{"formula": "Li2SnSiS4", "sg": "Cm", "xc": "r2SCAN+rVV10", "E_form [eV atom⁻¹]": -1.02}
{"formula": "NiAs-type ZrTe", "sg": "P63/mmc", "xc": "r2SCAN+D4", "E_form [eV atom⁻¹]": -0.98}
{"formula": "MnFe2", "sg": "I4/mmm", "xc": "r2SCAN meta-GGA", "density [g/cm3]": 7.53, "decomposition energy ΔE_d (compound minus competing phases) [meV/atom]": 101, "cohesive energy (E_coh) [eV atom⁻¹]": 4.09, "N(E_F) [per eV per atom]": 0.58}
{"formula": "ThMg2Ge2", "sg": "P-3m1", "xc": "r2SCAN+rVV10", "net spin moment [μ_B/atom]": 0.00}
{"formula": "ThCuSbO", "sg": "P4/nmm", "xc": "HSE06 hybrid DFT", "theoretical E_g [eV]": 0.00}
{"formula": "Cs2GeBrCl3", "sg": "Aem2", "xc": "r2SCAN+rVV10", "E_form [eV atom⁻¹]": -1.70}
{"formula": "Nb2In7C", "sg": "R-3m", "xc": "r2SCAN meta-GGA", "cell volume per atom [Å^3/atom]": 22.3}
{"formula": "Ag2BeSiO4", "sg": "C222", "case": "temperature: 300", "xc": "Boltzmann equation in PET-MAD, on a structure that the potential relaxed and DFT didn't", "directionally averaged lattice contribution to the thermal conductivity at 300 K (MLFF + BTE) [W/(m·K)]": 26.27, "BTE-calculated κ_latt in the direction of easiest heat flow at 300 K (ML interatomic potential) [W/(m·K)]": 34.06, "lowest directional lattice thermal conductivity at 300 K from the Boltzmann transport equation with a machine-learning interatomic potential [W/(m·K)]": 11.06, "lattice thermal conductivity anisotropy ratio κ_max/κ_min at 300 K (BTE, machine-learned potential)": 3.08, "mean phonon thermal conductivity κ_ph at 300 K for isotopically pure material (Boltzmann transport, machine-learned force field) [W/(m·K)]": 26.47, "mean frequency-normalised phonon linewidth at 300 K from MLIP-based Boltzmann transport [%]": 1.0}
{"formula": "Sr2FeRuO4", "sg": "I4/mmm", "xc": "HSE06 hybrid DFT", "theoretical E_g [eV]": 1.31}
{"formula": "δ-GaSe", "sg": "P63mc", "experiment": "volume = 24.41 Å³/atom (diffraction)", "xc": "r2SCAN+D4", "cell volume per atom [Å^3/atom]": 24.7}
{"formula": "LiPd4SiI3", "sg": "P4/mmm", "xc": "r2SCAN+rVV10", "cell volume per atom [Å^3/atom]": 23.2}
{"formula": "NaSn2As2", "sg": "R-3m", "xc": "r2SCAN meta-GGA", "E_form [eV atom⁻¹]": -0.31}
{"formula": "YRhSi2", "sg": "Immm", "xc": "r2SCAN meta-GGA", "RMS Fermi velocity v_F,rms [10⁵ m/s]": 4.99}
{"formula": "Li2La3I5", "sg": "P-3m1", "xc": "GGA-PBEsol", "thermal pressure coefficient at 300 K (PBEsol) [MPa/K]": 2.65, "isentropic temperature-pressure coefficient (PBEsol, 300 K) [K/GPa]": 14.8}
{"formula": "LiGaTeCl2", "sg": "Pmn2_1", "xc": "r2SCAN meta-GGA", "cell volume per atom [Å^3/atom]": 27.3}
{"formula": "Zn2P2Se6 (zinc phosphorus triselenide)", "sg": "R-3", "xc": "r2SCAN+rVV10", "E_form [eV atom⁻¹]": -0.38}
{"formula": "KBeBr3", "sg": "Immm", "xc": "r2SCAN+rVV10", "net spin moment [μ_B/atom]": 0.00}
{"formula": "Hg2Cd", "sg": "I4/mmm", "xc": "rev-vdW-DF2", "E_form [eV atom⁻¹]": 0.01}
{"formula": "TlInTe2 (thallium indium ditelluride)", "sg": "Fd-3m", "xc": "r2SCAN meta-GGA", "density [g/cm3]": 7.39, "decomposition energy ΔE_d (compound minus competing phases) [meV/atom]": 103, "cohesive energy (E_coh) [eV atom⁻¹]": 2.65, "N(E_F) [per eV per atom]": 0.21}
{"formula": "NaBF4 (sodium tetrafluoroborate)", "sg": "I4_1/a", "xc": "HSE06 hybrid DFT", "net spin moment [μ_B/atom]": 0.00}
{"formula": "Pt3HgGa2", "sg": "P6/mmm", "xc": "r2SCAN meta-GGA", "cell volume per atom [Å^3/atom]": 18.3}
{"formula": "CaTe3", "sg": "P2", "case": "no spin", "xc": "r2SCAN+rVV10", "density [g/cm3]": 5.30, "cohesive energy (E_coh) [eV atom⁻¹]": 3.34}
{"formula": "Ca3NiGa3Ge2", "sg": "P-62m", "xc": "GGA-PBE", "current spin polarization P (majority minus minority) [%]": 0.0}
{"formula": "Lu2RuCF2", "sg": "Immm", "xc": "r2SCAN+rVV10, for the best-conducting or the mean polarisation", "photon energy for an interband contribution of 1 to the imaginary permittivity (light polarized along the best-conducting direction or polarization-averaged) [eV]": 1.43, "first plasmon energy E_p (best-conducting or mean polarisation) [eV]": 15.97}